DFT results

Formula & Space group & Method & Volume [Å3/atom] & experimental value \\
\hline
Al2Au4MgLa & R-3m & DFT-r2SCAN & 19.6 & - \\
NH$_{9}$P$_{2}$O$_{8}$ & No. 14 & r2SCAN+rVV10 & 8.8 & volume = 8.93 Å³/atom (diffraction) \\